Simulation summary

CaZnSbH (R-3m), (11-20) surface, 8.6 Å film | TM | electron affinity χ: 3.09 eV
Ta2Pd (Fmmm), (110) surface, film thickness 13.8 Å | r²SCAN | workfunction: 4.24 eV
La2PdAgGe2 (P-6m2), (11-20) surface, film thickness 8.8 Å | WC | workfunction: 3.61 eV
Sc2InAl2N5 (I4mm), titanium-for-scandium substitution (Ti_Sc) (site 2 of 2), site fraction 1/10 | r²SCAN (remark: doubtful) | net spin magnetisation per cell: 0.331 Bohr magnetons | maximum site-projected spin moment: 0.160 Bohr magnetons
ordered In0.625Ga0.375N (Pm), neutral indium vacancy (V_In) (site 2 of 5), 32-atom supercell, referenced to the pure elements | r²SCAN | defect formation enthalpy ΔHf: 6.06 eV
NbMoPd4 (Pmmm) | PBEsol | volume per atom: 14.9 Å3/atom
NbCo2Te3 (P2_1/m), nanosheet, 1 ML | rVV10 | formation energy from the elements: -0.11 eV atom⁻¹
ordered Cd0.8Zn0.2Te (Cm), (010) surface, film thickness 4.5 Å | HSE06 | calculated minimum direct energy gap: 2.807 eV; vs lab value: bulk Cd0.8Zn0.2Te (alloy, F-43m): band gap 1.57 eV (300 K, optical transmission cut-on)
Ir3CoSi2 (Pmc2_1), neutral cobalt-on-iridium antisite defect (Co_Ir) (next to 8 Ir and 5 Si), 24-atom simulation cell | r²SCAN+rVV10 | density of states within about 0.4 eV of the Fermi energy: 0.504 states/eV per atom | near-EF spin polarization: -11.90 % | net spin magnetisation per cell: 7.777 Bohr magnetons | maximum site-projected spin moment: 1.641 Bohr magnetons
VNi12Ga3 (P4/mmm) | MACE-MPA-0 (machine-learned potential) | incompressibility: 185 GPa
Sc3Ru2Au (P4/mmm), neutral gold-on-ruthenium antisite defect (Au_Ru), 24-atom simulation cell | r²SCAN | average displacement of first-nearest-neighbor atoms away from the defect site: 0.060 Å | largest displacement magnitude among host-lattice atoms: 0.065 Å
ordered MoS1.5Te0.5 (C2/m) | r²SCAN+D3(BJ) | formation energy from the elements: -0.85 eV atom⁻¹
ordered Rb0.5Li0.5Cl (P4/nmm), (100) surface, film thickness 7.1 Å | r²SCAN+rVV10 | calculated minimum direct energy gap: 5.515 eV
TaMo2 (P4/mmm), (110) surface, film thickness 6.7 Å | HSE06 | density of states within about 0.2 eV of the Fermi energy: 0.905 states/eV per atom
Fr2ZnSe2 (Ibam), neutral Se vacancy, 30-atom cell | r²SCAN | average displacement of first-nearest-neighbor atoms away from the defect site: -0.315 Å | largest displacement magnitude among host-lattice atoms: 0.421 Å
ZrNi3Ge2 (P6_3/mmc) | PBEsol | volume per atom: 13.6 Å3/atom
Ti3Nb2W2N7 (P3m1), tantalum-for-niobium substitution (Ta_Nb) (site 1 of 2), 16.7% Ta-doped | r²SCAN | lattice parameter a: 2.889 Å | length of lattice vector c: 19.65 Å | mean dopant-site bond length (CN = 6): 2.208 Å | volume change per atom: -0.025 %
SrPdIn (Pnma) | r²SCAN | formation energy from the elements: -0.73 eV atom⁻¹
AgCuIn4 (Fmmm), cobalt-for-copper substitution (Co_Cu), site fraction 1/4 | HSE06 | density of states within about 0.4 eV of the Fermi energy: 0.359 states/eV per atom
HfTi3Si2C6 (P3m1), neutral carbon vacancy (V_C) (site 4 of 6), 48-atom supercell, referenced to the pure elements | HSE06 (remark: doubtful: it includes the strain energy of another functional's geometry) | defect formation enthalpy ΔHf: 2.17 eV
La2Si2O7 (C2/m), (110) surface, film thickness 11.4 Å | HISS | calculated minimum direct energy gap: 6.059 eV
CaPtSiGe2 (I4mm) | r²SCAN | lattice parameter a: 4.378 Å | length of lattice vector c: 9.913 Å | crystallographic density Dx: 7.140 g/cc | average nearest-neighbor distance: 2.583 Å | closest atom–atom distance: 2.326 Å
Pd8Cu (I4/mmm) | OFR2 | density of states within about 0.2 eV of the Fermi energy: 1.637 states/eV per atom
PbF3 (Fm-3m), (001) surface, film thickness 9.0 Å | r²SCAN | electron affinity χ: 5.48 eV
Sn4Ge5Si7 (Cm) | LDA | density of states within about 0.4 eV of the Fermi energy: 0.070 states/eV per atom
Ca4Nb4SnGe3 (Amm2) | PET-MAD-S 1.6 (machine-learned potential) | volume per atom: 22.8 Å3/atom
Sc2Te3 (R-3c), (0001) surface, film thickness 6.6 Å | HSE06 | electron affinity χ: 3.78 eV
CaFeGaO4 (Cmcm) | PBEsol | calculated widest gap in the density of states around EF: 1.282 eV | calculated highest occupied to lowest unoccupied eigenvalue gap: 1.282 eV
TaNbRu5Co (P4/mmm), Pt substituting for Co, 1 in 4 | PBEsol | substitution energy E_sub: -0.97 eV
wolframite-type MgMoO4 | MN15 | calculated widest gap in the density of states around EF: 5.966 eV | calculated highest occupied to lowest unoccupied eigenvalue gap: 5.966 eV; vs lab value: MgMoO4 (C2/m): band gap 4.97 eV (single crystal, optical absorption edge)
Rb2K2CdP2 (R-3m), Sr substituting for Rb, 1 in 8 | revM06 (remark: doubtful) | calculated widest gap in the density of states around EF: 1.393 eV | calculated highest occupied to lowest unoccupied eigenvalue gap: 1.393 eV | net spin magnetisation per cell: 1 Bohr magnetons
BeZnSnGeP4 (I-4) | PET-OMAD-S (machine-learned potential) | volume per atom: 19.7 Å3/atom